DFT results

TaCa2N3 in Cmc2_1, spin polarisation off
functional: r2SCAN meta-GGA
volume: 16.2 Å³/atom

Co2O5As in C2/c
functional: r2SCAN meta-GGA
volume: 11.5 Å³/atom

MoSr3Te5 in P2_1/m
functional: r2SCAN meta-GGA
volume: 34.4 Å³/atom

Nb2MnN3 in Pca2_1
functional: r2SCAN meta-GGA
volume: 11.1 Å³/atom

VLa2O5 in P2_1/c
functional: r2SCAN+U
volume: 12.7 Å³/atom

Pd2S in I41/amd
functional: r2SCAN+rVV10
volume: 16.5 Å³/atom

BaY2SnSe6 in Pnma
functional: r2SCAN meta-GGA
volume: 29.4 Å³/atom

HgNiSe2 in I212121
functional: r2SCAN+rVV10
volume: 23.5 Å³/atom

PbF2 in P-62m
functional: r2SCAN meta-GGA
volume: 15.5 Å³/atom
experiment: PbF2 (Fm-3m): volume = 18.02 Å³/atom (diffraction)

Bi3Sn2Cu in P4/mmm
functional: r2SCAN+rVV10
volume: 26.6 Å³/atom

Ir2BiO7 in P2/c
functional: r2SCAN+rVV10
volume: 11.4 Å³/atom

NiBi2SrSe5 in P2_1/c
functional: r2SCAN meta-GGA
volume: 26.4 Å³/atom

hexagonal Pd2Ge in P-62m
functional: r2SCAN meta-GGA
volume: 15.1 Å³/atom

NbLa2O4 in Ama2
functional: r2SCAN+rVV10
volume: 15.5 Å³/atom

NbLa2O5 in P4mm
functional: r2SCAN meta-GGA
volume: 18.1 Å³/atom

Re2CaBaO6 in P4_2/nmc
functional: HSE06 hybrid DFT
volume: 12.5 Å³/atom

NiAgF3 in Pnma
functional: r2SCAN+U
volume: 12.2 Å³/atom

Hf2AlO3 in P-1
functional: r2SCAN meta-GGA
volume: 13.2 Å³/atom

NbY2S5 in P-3
functional: r2SCAN+rVV10
volume: 23.3 Å³/atom

CrLiO3 in R3c
functional: r2SCAN meta-GGA
volume: 9.1 Å³/atom

ZnS in P4_2/mnm
functional: r2SCAN+rVV10
volume: 20.3 Å³/atom
experiment: ZnS (10-layer polytype, P63mc): volume = 19.76 Å³/atom (diffraction)

NiLu2O4 in P2_1/c
functional: r2SCAN+U
volume: 11.8 Å³/atom

FeBiCaO4 in Pmc2_1
functional: r2SCAN+U
volume: 13.5 Å³/atom

BeCu2 in Fm-3m
functional: r2SCAN meta-GGA
volume: 10.4 Å³/atom